Q: What does DFT-r2SCAN give for a sheet of HfPtS$_2$Se$_2$?
A: The lattice parameter a is 3.659 Å, the b is 6.064 Å, the avg. NN distance r$_{NN}$ is 2.474 Å, the thickness t measured between outermost atomic centres is 3.183 Å, the min. Pt–1NN distance is 2.417 Å and the d$_{max}$ from Pt to its first coordination shell is 2.535 Å.

Task: estimate the DFT-r2SCAN result for TaZr2N3 in I4/mmm.
Answer: lattice parameter a 3.199 Å, c-axis lattice parameter 13.56 Å, calculated density 9.698 g/cm³, avg. NN distance r$_{NN}$ 2.233 Å, min. Ta–1NN distance 2.244 Å and d$_{max}$ from Ta to its first coordination shell 2.262 Å

Task: estimate the DFT-PBEsol result for rhombohedral In$_6$AlP$_3$Sb$_4$ in R3m, no. 160 (at 1 GPa).
Answer: lattice parameter a 4.350 Å, c-axis lattice parameter 74.81 Å, calculated density 5.265 g/cm³, avg. NN distance r$_{NN}$ 2.612 Å, min. P–1NN distance 2.525 Å and d$_{max}$ from P to its first coordination shell 2.614 Å

Q: What does DFT-PBE give for monoclinic GeSi$_2$N$_4$ in P2$_1$/m, no. 11 (+1% [001] uniaxial strain)?
A: The lattice parameter a is 7.783 Å, the b is 2.979 Å, the c-axis lattice parameter is 7.897 Å, the calculated density is 3.871 g/cm³, the avg. NN distance r$_{NN}$ is 1.760 Å and the min. N–1NN distance is 1.741 Å.

Q: What does PBE+D3(BJ) give for trigonal VMoS$_2$Se$_2$ in P3m1, no. 156 (ε$_{biax}$ = +1.5% in the (0001) plane)?
A: The lattice parameter a is 3.263 Å, the c-axis lattice parameter is 12.05 Å, the calculated density is 5.516 g/cm³, the avg. NN distance r$_{NN}$ is 2.427 Å, the min. V–1NN distance is 2.352 Å and the d$_{max}$ from V to its first coordination shell is 2.498 Å.

Task: estimate the DFT-PBE result for trigonal Hf$_2$NbO$_6$ in P$\bar{3}$m1, no. 164 (-3.6% [0001] uniaxial strain).
Answer: lattice parameter a 3.614 Å, c-axis lattice parameter 8.478 Å, calculated density 9.451 g/cm³, avg. NN distance r$_{NN}$ 2.148 Å, min. Hf–1NN distance 2.153 Å and d$_{max}$ from Hf to its first coordination shell 2.201 Å

Q: What does PBE+D3(BJ) give for tetragonal bismuth(III) oxyiodide in P4/nmm, no. 129?
A: The lattice parameter a is 4.005 Å, the c-axis lattice parameter is 9.129 Å, the calculated density is 7.981 g/cm³ and the avg. NN distance r$_{NN}$ is 2.694 Å.
In the lab, it shows a = 4.018, c = 9.168 Å (tetragonal) and a density of 7.922 g/cm³.

Task: estimate the DFT-PBEsol result for monoclinic gadolinium orthotantalate in P2/c, no. 13 (ε$_{biax}$ = +3% in the (001) plane).
Answer: lattice parameter a 5.310 Å, b 5.640 Å, c-axis lattice parameter 5.226 Å, calculated density 8.599 g/cm³, avg. NN distance r$_{NN}$ 1.994 Å and min. O–1NN distance 1.890 Å
In experiments on GdTaO4 (P2/c), a = 5.17 Å (on the paper's own axes).

Q: What does PBE+U give for Cs2CdNiF6 in P4/mmm?
A: The lattice parameter a is 4.419 Å and the c-axis lattice parameter is 8.789 Å.

Q: What does DFT-PBE give for cubic perovskite CaVO$_3$?
A: The lattice parameter a is 3.804 Å, the calculated density is 4.194 g/cm³, the avg. NN distance r$_{NN}$ is 2.060 Å, the min. V–1NN distance is 1.902 Å and the d$_{max}$ from V to its first coordination shell is 1.902 Å.
As measured, it has a = 3.76 Å (cubic perovskite). As measured, CaVO3 (perovskite type, Pnma) has a density of 4.291 g/cm³ (X-ray cell volume).

Q: What does DFT-PBE give for GaAl2N3 in Cm (+0.5% biaxial strain in the (001) plane)?
A: The lattice parameter a is 11.63 Å, the b is 3.173 Å, the c-axis lattice parameter is 7.455 Å, the calculated density is 4.139 g/cm³, the avg. NN distance r$_{NN}$ is 1.916 Å and the min. Al–1NN distance is 1.898 Å.

Q: What does DFT-PBEsol give for orthorhombic tin(II) sulfate in Pnma, no. 62?
A: The lattice parameter a is 8.678 Å, the b is 5.418 Å, the c-axis lattice parameter is 7.090 Å, the calculated density is 4.279 g/cm³ and the avg. NN distance r$_{NN}$ is 1.617 Å.
As measured, it has a = 8.799, b = 5.319, c = 7.115 Å (diffraction, on the paper's own axes) and a density of 4.18 g/cm³ (293 K).

Task: estimate the DFT-PBE result for Al2TaNbO8 in Cm (-3% biaxial strain in the (001) plane).
Answer: lattice parameter a 15.69 Å, b 3.505 Å, c-axis lattice parameter 5.251 Å, calculated density 5.241 g/cm³, avg. NN distance r$_{NN}$ 1.832 Å and min. Al–1NN distance 1.780 Å

Q: What does DFT-PBEsol give for titanium aluminium carbide 312 MAX phase (ε$_{biax}$ = -0.75% in the (0001) plane)?
A: The lattice parameter a is 3.028 Å, the c-axis lattice parameter is 18.57 Å, the calculated density is 4.381 g/cm³, the avg. NN distance r$_{NN}$ is 2.210 Å, the min. C–1NN distance is 2.053 Å and the d$_{max}$ from C to its first coordination shell is 2.169 Å.
In experiments on unstrained Ti3AlC2 (P63/mmc), a = 3.075, c = 18.578 Å and the density is 4.21 g/cm³.

Task: estimate the DFT-PBEsol result for In3GaO6 in R3.
Answer: lattice parameter a 5.391 Å, c-axis lattice parameter 14.22 Å, calculated density 7.101 g/cm³ and avg. NN distance r$_{NN}$ 2.048 Å

Task: estimate the DFT-PBEsol result for IrCu in C2/m.
Answer: lattice parameter a 11.50 Å, b 4.279 Å, c-axis lattice parameter 6.602 Å, calculated density 15.72 g/cm³, avg. NN distance r$_{NN}$ 2.443 Å and angle between the a and c axes of the conventional cell 123.7 degrees

Q: What does DFT-PBEsol give for monoclinic MgCd$_2$ZnO$_4$ in Pm, no. 6?
A: The lattice parameter a is 5.278 Å, the b is 3.408 Å, the c-axis lattice parameter is 6.129 Å, the calculated density is 5.701 g/cm³, the avg. NN distance r$_{NN}$ is 2.023 Å and the angle between the a and c axes of the conventional cell is 90.04 degrees.

Q: What does rev-vdW-DF2 give for Ge4SSe2Te in Pm (-1% biaxial strain in the (001) plane)?
A: The lattice parameter a is 4.418 Å, the b is 3.880 Å, the c-axis lattice parameter is 11.16 Å, the calculated density is 5.279 g/cm³, the avg. NN distance r$_{NN}$ is 2.554 Å and the min. Ge–1NN distance is 2.408 Å.

Q: What does rev-vdW-DF2 give for monoclinic Pb$_3$GeS$_4$ in Cm, no. 8 (at 3 GPa)?
A: The lattice parameter a is 5.801 Å, the b is 5.774 Å, the c-axis lattice parameter is 11.57 Å, the calculated density is 7.051 g/cm³, the avg. NN distance r$_{NN}$ is 2.702 Å and the average distance from the S site to its first coordination shell is 2.821 Å.

Q: What does DFT-PBE give for orthorhombic HfTaSi in Amm2, no. 38 (-1.5% [010] uniaxial strain)?
A: The lattice parameter a is 4.492 Å, the b is 3.472 Å, the c-axis lattice parameter is 13.47 Å, the calculated density is 12.25 g/cm³, the avg. NN distance r$_{NN}$ is 2.767 Å and the min. Ta–1NN distance is 2.686 Å.

Q: What does DFT-PBEsol give for Mo2Co in Fm-3m (at 16 GPa)?
A: The lattice parameter a is 5.556 Å, the calculated density is 9.716 g/cm³, the avg. NN distance r$_{NN}$ is 2.406 Å, the min. Co–1NN distance is 2.406 Å, the d$_{max}$ from Co to its first coordination shell is 2.406 Å and the relative volume change is -6.000 %.

Q: What does DFT-r2SCAN give for ZrTa2NbN4 in Cmmm (at 4.5 GPa)?
A: The lattice parameter a is 6.240 Å, the b is 8.844 Å, the c-axis lattice parameter is 3.144 Å, the calculated density is 11.53 g/cm³, the avg. NN distance r$_{NN}$ is 2.206 Å and the min. N–1NN distance is 2.197 Å.

Task: estimate the PBE+U result for monoclinic GdCu$_{10}$P$_4$ in C2/m, no. 12.
Answer: lattice parameter a 23.05 Å, b 3.822 Å, c-axis lattice parameter 9.539 Å and angle between the a and c axes of the conventional cell 94.40 degrees

Q: What does DFT-PBE give for hexagonal Lu$_3$CuS$_3$Te$_2$ in P$\bar{6}$2m, no. 189?
A: The lattice parameter a is 9.380 Å, the c-axis lattice parameter is 4.301 Å, the calculated density is 4.762 g/cm³, the avg. NN distance r$_{NN}$ is 2.483 Å, the min. Te–1NN distance is 2.944 Å and the d$_{max}$ from Te to its first coordination shell is 2.944 Å.